DFT results

[BEEF-vdW] BaSrTi2O6 in Fm-3m: energy of formation = -3.2 eV/atom
[r2SCAN+D3] NaBrO3 in P213: isotropic shear modulus = 20.1 GPa, isotropic Young's modulus = 50.8 GPa, isotropic Poisson's ratio = 0.263, elastic constant C11 = 68.6 GPa, elastic constant C12 = 19.3 GPa, elastic constant C13 = 19.3 GPa; vs measured: shear modulus = 16.68 GPa (cubic, single crystal, 298 K, Hill average of single-crystal constants, adiabatic, ultrasonic pulse), Poisson's ratio = 0.265 (cubic, single crystal, 298 K, Hill average of single-crystal constants, adiabatic, ultrasonic pulse), C11 = 55.7 GPa (single crystal, 298 K, ultrasonic), C12 = 17 GPa (single crystal, 298 K, ultrasonic)
[PBE+D3] Fe2P-type Pt2Ge: energy of formation = -0.4 eV/atom
[PBE0] SrBi2O6 in P-31m: calculated least direct gap = 3.78 eV
[BLYP] Ni2Mo3O8 in P63mc: energy of formation = -1.7 eV/atom
[HSE06+D3] OsGe2 in C2/m: energy of formation = -0.2 eV/atom
[r2SCAN with independent particles and r2SCAN's gap, at long wavelengths] rock-salt SrO in Fm-3m, structure relaxed at the r²SCAN level: refractive index = 1.89, birefringence = 0.000; vs measured: refractive index = 1.87 (rock-salt, at 589 nm)
[DFT (PBE)] Pb4FeSb6S14 in P21/c: elastic constant C33 = 38.3 GPa, elastic constant C44 = 16.4 GPa, elastic constant C66 = 8.3 GPa
[PBEsol, harmonic, on the crystal relaxed again in that] scheelite-type CaMoO4 in I41/a (remark: without LO-TO splitting): top optical phonon = 879 cm-1; vs measured: highest zone-centre phonon = 877 cm⁻¹ (Raman spectroscopy)
[r2SCAN meta-GGA] Fe2(SeO3)3 in P63/m: cohesive energy = 4.14 eV per atom
[HSE06 hybrid DFT] AgSbO3 in Fd-3m: energy of formation = -1.0 eV/atom
[r2SCAN meta-GGA] fluorite CdF2 in Fm-3m: bulk modulus = 114 GPa; vs measured: bulk modulus = 106 GPa
[BLYP] SrIn2As2 in P63/mmc: lattice constant a = 4.398 Å, lattice constant c = 18.639 Å; vs measured: a = 4.215, c = 18.067 Å (hexagonal)
[DFT-LDA] Ag2PdO2 in Immm: lattice constant a = 2.941 Å, lattice constant b = 4.445 Å, lattice constant c = 9.749 Å; vs measured: a = 3.008, b = 4.555, c = 9.898 Å (diffraction, on the paper's own axes)
[OFR2] 2H-SnS2 (remark: without LO-TO splitting): top optical phonon = 341 cm-1; vs measured: highest zone-centre phonon = 339 cm⁻¹ (single crystal, room-temperature far-infrared reflectivity)
[DFT (PBE)] YAuGe in P63mc: volume = 21 Å³/atom; vs measured: volume = 20.52 Å³/atom (diffraction)
[r2SCAN+D4] SnGeS3 in P21/c: volume = 25 Å³/atom; vs measured: volume = 24.47 Å³/atom (diffraction)
[PBE0] rock-salt RbF in Fm-3m, structure relaxed at the r²SCAN level: calculated band gap = 8.4 eV; vs measured: band gap = 10.3 eV (NaCl structure)
[AM05] alpha-FeP4: energy of formation = -0.5 eV/atom
[DFT (PBEsol)] NaFeO2 in Pna21: volume = 13 Å³/atom; vs measured: volume = 13.60 Å³/atom (diffraction)
[revPBE] B2 ZrRu in Pm-3m: lattice constant a = 3.284 Å; vs measured: a = 3.25 Å (diffraction)
[AM05] gamma′-Ni3Al: volume = 11 Å³/atom
[revPBE+D3] CeVO4 in I41/amd: isotropic shear modulus = 39.2 GPa, isotropic Young's modulus = 105 GPa, isotropic Poisson's ratio = 0.334, elastic constant C11 = 194 GPa, elastic constant C12 = 24.2 GPa, elastic constant C13 = 67.3 GPa
[BEEF-vdW] NaB3O5 in P21/c: energy of formation = -2.4 eV/atom; vs measured: formation enthalpy = -2299.1 kJ/mol (monoclinic, 298 K)